Calculated properties

At the r²SCAN+rVV10 level, LiCrBr4 (P2/c) shows a calculated smallest direct bandgap minus fundamental bandgap of an isolated layer of 0.04 eV, a monolayer ionization potential of 7.18 eV, a ΔE_vac across an isolated layer of 0.00 eV, a calculated bulk-to-monolayer band-gap widening of 0.24 eV and an isolated-layer net areal moment density m/A of 12.5 μB per nm².

According to DFT-r2SCAN, W3TeO12 (P1) has a maximum directional lattice thermal conductivity at 300 K from the Boltzmann transport equation with r2SCAN of 12.21 W/(m K).

At the DD-r²SCANH with spin-orbit coupling level, ilmenite-type zinc metastannate shows a calculated energy band gap of 4.36 eV. Experiment gives ZnSnO3 (R-3) an optical gap of 3.7 eV (at an unstated temperature, by optical absorption).

At the DFT-r2SCAN level, Ni3RhAl4 (P4/mmm) shows an E_form of -0.79 eV/atom.

According to r²SCAN+DMFT at 600 K with a fixed double counting, paramagnetic, with an assumed rate for phonons, Sc3FeC4 (Immm) (remark: with mostly assumed scattering) has an electrical resistivity at 600 K from dynamical mean-field theory of 79 μΩ cm and a DMFT Seebeck coefficient at 600 K of -15.9 μV K⁻¹.

According to DFT-HSE06, zinc-blende ZnSe has a calculated direct band gap of 2.33 eV, a density of 5.17 g/cm³ and an energy relative to competing phases of -540 meV atom⁻¹. In the lab, it shows a band gap of 2.7 eV (zincblende, 298 K) and a density of 5.26 g/cm³ (cubic).

According to DFT-r2SCAN, the (111) surface of Ni2MnIn (Fm-3m) has a γ_surf of 1.74 J m-2.

According to HSE06 with spin-orbit coupling where it matters, averaged at 300 K, over all directions, MgAl2S4 (Pnma) has a HSE06 mean hole effective mass mh* of 1.74 m₀.

At the DFT-r2SCAN level, BaSbTe3 (P212121) shows a volume of 36.9 Å³ per atom. As measured, it has a volume of 35.51 Å³/atom (diffraction).

According to r²SCANh, KHgP3O9 (P212121) has a volume of 14.0 Å³ per atom. When it is measured, the volume is 13.96 Å³/atom (diffraction).

At the DFT-r2SCAN level, BaCu2GeS4 (P3121) shows a volume of 21.6 Å³ per atom. In the lab, BaCu2GeS4 (P31) shows a volume of 21.65 Å³/atom (diffraction).

According to DFT-r2SCAN, Sc3Rh5Si2 (P4/mbm) has a shear modulus μ of 85 GPa and a modulus of elasticity of 219 GPa.